Calculated properties

When a neutral Ge-on-Sn antisite (site 1 of 2) in Sn3GeO8 (space group Immm) (24-atom cell) is calculated with HSE06, the computed largest E_g near the Fermi energy is 2.401 eV and the computed E_LUMO − E_HOMO is 2.401 eV.

We ran r²SCAN0 on trigonal Al₄PAs₃ (space group P3m1, No. 156) and found that its computed largest E_g near the Fermi energy is 3.268 eV and its computed E_LUMO − E_HOMO is 3.268 eV.

When Bi substituting for Hf in tetragonal SrHfO3 (space group I4/mcm) (1 in 8) is calculated with DD-r²SCANH, the computed largest E_g near the Fermi energy is 2.401 eV and the computed E_LUMO − E_HOMO is 0.000 eV. Measurements on undoped SrHfO3 (cubic perovskite, Pm-3m) find a band gap of 6.1 eV.

When rhombohedral BaTiO₃ (space group R3m, No. 160) is calculated with HSE06, the computed largest E_g near the Fermi energy is 3.962 eV and the computed E_LUMO − E_HOMO is 3.962 eV. When BaTiO3 (tetragonal, P4mm) is measured, the band gap is 3.2 eV (approximate).

When Ga at the Pb position (Ga(Pb)) (site 1 of 6) in trigonal Pb₆SSe₂Te₃ (space group P3m1, No. 156) (1/18 substitution) is calculated with HSE06 (remark: doubtful: a missing or small moment may come from starting with too little spin, or none), the computed largest E_g near the Fermi energy is 0.701 eV and the computed E_LUMO − E_HOMO is 0.000 eV.

We ran HSE12s on Ba3Ti2SnO9 (space group Cmm2) and found that its computed largest E_g near the Fermi energy is 4.387 eV and its computed E_LUMO − E_HOMO is 4.387 eV.

When a neutral As-on-Sb antisite defect (As(Sb)) (next to 4 In) in trigonal InAlAsSb (space group P3m1, No. 156) (32-atom simulation cell) is calculated with r²SCAN50, the computed largest E_g near the Fermi energy is 2.463 eV and the computed E_LUMO − E_HOMO is 2.463 eV.

When Co at the Hg position (Co(Hg)) in cinnabar-type HgTe (1/12 substitution) is calculated with B1WC (remark: doubtful: the step to a band edge, which was taken from another method's bands, may not hold here), the computed largest E_g near the Fermi energy is 1.191 eV and the computed E_LUMO − E_HOMO is 1.191 eV. Experimentally, undoped HgTe (F-43m) has a band gap of 0.0 eV (300 K).

When Fe substituting for W in Ba2WO5 (space group Pnma) (1 in 4) is calculated with HSE06 (remark: doubtful), the computed largest E_g near the Fermi energy is 1.680 eV. In experiments on undoped Ba2WO5 (Pnma), the band gap is 3.9 eV (powder, UV-vis diffuse reflectance).

When Se at the S position (Se(S)) (site 1 of 3) in orthorhombic Cu₂GeS₃ (space group Fdd2, No. 43) (1/12 substitution) is calculated with HSE03, the computed largest E_g near the Fermi energy is 0.777 eV and the computed E_LUMO − E_HOMO is 0.777 eV. Measurements on undoped Cu2GeS3 (Cc) find a band gap of 1.59 eV (exciton photoluminescence).

We ran B1WC on Pd at the In position (Pd(In)) (site 2 of 2) in gamma-InSe (1/14 substitution) and found that its computed largest E_g near the Fermi energy is 0.394 eV, its computed E_LUMO − E_HOMO is 0.000 eV, its total spin magnetic moment of the cell is 1 Bohr magnetons and its highest spin magnetic moment among all atomic sites is 0.338 Bohr magnetons. Experimentally, undoped InSe (γ, R3m) has a band gap of 1.26 eV (single crystal, 300 K, direct).

We ran HSE06 on Cd at the In position (Cd(In)) in hexagonal InGaS₃ (space group P6₁, No. 169) (1/6 substitution) and found that its computed largest E_g near the Fermi energy is 2.486 eV, its computed E_LUMO − E_HOMO is 0.317 eV, its total spin magnetic moment of the cell is 1 Bohr magnetons and its highest spin magnetic moment among all atomic sites is 0.267 Bohr magnetons. Experimentally, undoped InGaS3 (P61) has a band gap of 2.73 eV (imaging spectroscopic ellipsometry).

We ran HSE06 on S at the Se position (S(Se)) (4-fold site) in orthorhombic BaSe₃ (space group Cmcm, No. 63) (8.33% S substitution) and found that its computed largest E_g near the Fermi energy is 1.237 eV and its computed E_LUMO − E_HOMO is 1.237 eV. Experimentally, undoped BaSe3 (P-421m) has a band gap of 1.6 eV (powder, optical absorption edge).

We ran LDA on Br at the At position (Br(At)) (site 1 of 4) in monoclinic CdAt₃ (space group C2, No. 5) (1/24 substitution) and found that its computed largest E_g near the Fermi energy is 1.295 eV and its computed E_LUMO − E_HOMO is 1.295 eV.

We ran DD-PBE0 on a neutral O vacancy (Vac(O)) (site 4 of 5) in triclinic SrBiVO₅ (space group P1̄, No. 2) (32-atom simulation cell) and found that its computed largest E_g near the Fermi energy is 3.786 eV and its computed E_LUMO − E_HOMO is 3.786 eV.

When a neutral Cd-on-Zn antisite defect (Cd(Zn)) (site 2 of 2) in monoclinic CdSnZn₂O₄ (space group Pm, No. 6) (32-atom simulation cell) is calculated with B1WC (remark: doubtful: a label or description may not fit the structure that was computed), the computed largest E_g near the Fermi energy is 1.345 eV and the computed E_LUMO − E_HOMO is 1.345 eV.

When Br at the Se position (Br(Se)) in monoclinic CdHg₂S₂Se (space group C2, No. 5) (1/4 substitution) is calculated with HSE06+D3(BJ), the computed largest E_g near the Fermi energy is 0.863 eV and the computed E_LUMO − E_HOMO is 0.000 eV.

When Br substituting for S (site 2 of 3) in Li3PS4 (space group Pmn21) (1 in 16) is calculated with rMS-RPBEl (remark: doubtful), the computed largest E_g near the Fermi energy is 1.085 eV.

When Cd substituting for Al in ZnAlAsS (space group R3m) (1 in 16) is calculated with LDA, the computed largest E_g near the Fermi energy is 0.850 eV and the computed E_LUMO − E_HOMO is 0.000 eV.

We ran LDA on Be substituting for Mg in MgC2 (space group P42/mnm) (12.5% Be) (remark: doubtful: the cell's symmetry or starting geometry may have kept it from a lower structure) and found that its computed largest E_g near the Fermi energy is 2.691 eV and its computed E_LUMO − E_HOMO is 2.691 eV.

We ran optB88-vdW on Sb at the Si position (Sb(Si)) (next to 4 Si) in tetragonal SnGe₂Si₅ (space group I4̄2m, No. 121) (1/25 substitution) and found that its computed largest E_g near the Fermi energy is 0.557 eV and its computed E_LUMO − E_HOMO is 0.000 eV.

We ran mBJ on cubic CdZn₃O₄ (space group P4̄3m, No. 215) and found that its computed largest E_g near the Fermi energy is 2.051 eV and its computed E_LUMO − E_HOMO is 2.051 eV. When CdZn3O4 (alloy, P63mc) is measured, the band gap is 2.46 eV (film, near-band-edge luminescence).

We ran HSE06 on Sn at the Al position (Sn(Al)) (site 3 of 3) in tetragonal In₂Al₅Sb₇ (space group I4̄m2, No. 119) (1/10 substitution) and found that its computed largest E_g near the Fermi energy is 0.746 eV and its computed E_LUMO − E_HOMO is 0.000 eV.

When rhombohedral MgGeSn₂O₆ (space group R3, No. 146) is calculated with HSE06, the computed largest E_g near the Fermi energy is 3.072 eV and the computed E_LUMO − E_HOMO is 3.072 eV.

When monoclinic SiWO₅ (space group C2/c, No. 15) is calculated with GW (G0W0@r²SCAN), the computed largest E_g near the Fermi energy is 4.139 eV and the computed E_LUMO − E_HOMO is 4.139 eV.

We ran DD-r²SCANH on C at the Be position (C(Be)) in B3 BeSe (1/27 substitution) and found that its computed largest E_g near the Fermi energy is 2.207 eV and its computed E_LUMO − E_HOMO is 2.207 eV. Measurements on undoped BeSe (F-43m) find a band gap of 4.2 eV.

We ran HSE06+D3(BJ) on Te substituting for Cl in PdSe6Cl2 (space group P21/c) (12.5% Te) (remark: doubtful: a hybrid seldom loses a moment, so this one has probably kept a false state from its start) and found that its computed largest E_g near the Fermi energy is 1.356 eV, its computed E_LUMO − E_HOMO is 0.000 eV, its total spin magnetic moment of the cell is 0.000 Bohr magnetons and its highest spin magnetic moment among all atomic sites is 0.000 Bohr magnetons.

When Ca at the K position (Ca(K)) in monoclinic CsKO₂ (space group C2/c, No. 15) (1/8 substitution) is calculated with LDA, the computed largest E_g near the Fermi energy is 1.173 eV and the computed E_LUMO − E_HOMO is 0.000 eV.

When a neutral P-on-Sb antisite defect (P(Sb)) (next to 4 In) in orthorhombic In₃AlP₂Sb₂ (space group Amm2, No. 38) (32-atom simulation cell) is calculated with r²SCAN+SOC, the computed largest E_g near the Fermi energy is 0.319 eV and the computed E_LUMO − E_HOMO is 0.319 eV.

We ran r²SCANh on In2Ga5As2Sb5 (space group Imm2) and found that its computed largest E_g near the Fermi energy is 0.338 eV and its computed E_LUMO − E_HOMO is 0.338 eV.

We ran HSE06 on a neutral Th vacancy (V(Th)) in monoclinic K₂ThAu₂Te₄ (space group C2/m, No. 12) (36-atom simulation cell) and found that its computed largest E_g near the Fermi energy is 0.826 eV and its computed E_LUMO − E_HOMO is 0.000 eV.

We ran HSE06+D3 on Br at the I position (Br(I)) in tetragonal SrHI (space group P4/nmm, No. 129) (25% Br substitution) and found that its computed largest E_g near the Fermi energy is 4.496 eV and its computed E_LUMO − E_HOMO is 4.496 eV.